First-principles data

hexagonal TaSi₂ by rSCAN → DOS within ~0.2 eV of E_F 0.330 states/eV per atom
hexagonal FeSn₈ [P-62m] by PBEsol → compression modulus 57 GPa
rhombohedral TaMo₆ [R-3m] by mBEEF → DOS within ~0.2 eV of E_F 0.475 states/eV per atom
rhombohedral MoNi₃ [R-3m] by EAM (force field) → volume per atom 12.4 Å³/atom; vs experiment: MoNi3 (Pmmn): volume 11.90 Å³/atom (diffraction)